According to revPBE, GaBSb2 [No. 156] has a density of states within about 0.2 eV of the Fermi level of 0.073 states/eV per atom. According to LDA, BaPbZr2O6 [No. 25] has a volume of 14.2 Å³ per atom. According to PBE, Zn6SeSTe4 [No. 21] has an electron effective mass of 0.09 electron masses. According to LDA, CrBr2 [No. 2] ((001) biaxial strain, ε = +0.5%) has a largest spin moment on one atom of 4.016 μB. At the PBE level, alpha-Sn [Fd-3m] (remark: doubtful) shows a density of states within about 0.2 eV of the Fermi level of 0.071 states/eV per atom. At the PBE level, Tb3MnNi3 [P21/m] shows a lattice constant a of 4.081 Å, a lattice constant b of 13.10 Å, a lattice constant c of 5.381 Å and a β of the conventional cell of 112.0 °. According to PBEsol, Hf2CN [No. 166] ((0001) biaxial strain, ε = -1%) has a volume of 11.6 Å³ per atom. At the PBEsol level, In2PBi [No. 160] (-0.8% uniaxial deformation along [11-20]) shows a density of states within about 0.2 eV of the Fermi level of 0.167 states/eV per atom, a mean Fermi velocity of 3.915 10⁵ m/s, an energy relative to the unstrained cell of 0.250 meV/atom and a uniaxial stress, positive in tension of -0.311 GPa. At the HSE06@PBE level, β-cristobalite SiO2 [I-42d] shows a computed smallest direct gap of 7.539 eV. In experiments on SiO2 (P42/mnm), the optical gap is 8.75 eV (single crystal, 290 K, optical absorption threshold). According to PBEsol, ScIn3O6 [No. 8] (cell parameters taken from ScGa3O6) has an electron effective mass of 0.25 electron masses. At the PBE level, B2 CuZn shows a density of states within about 0.2 eV of the Fermi level of 0.244 states/eV per atom and a mean Fermi velocity of 13.52 10⁵ m/s. According to PBE0@PBE, Al4AsSb3 [I-42m] (+2.4% biaxial strain in the (001) plane, other dimensions held) has a computed smallest direct gap of 2.055 eV. At the PBEsol level, Zr2Si4C3Ge3 [P3m1] shows a density of states within about 0.4 eV of the Fermi level of 0.142 states/eV per atom. According to PBE+rVV10L, Sn3PtTe8 [No. 164] has a density of states within about 0.4 eV of the Fermi level of 0.575 states/eV per atom. According to PBE, ZrMoS2 [No. 25] has a formation energy of -0.96 eV per atom. At the PBEsol level, Ba3Zr2HfO9 [No. 123] shows a density of 6.998 g/cm³, a mean distance to the nearest neighbour of 2.253 Å, a lattice constant a of 4.170 Å, a lattice constant c of 12.51 Å and a mean distance from the Hf site to its 6 nearest neighbours of 2.079 Å.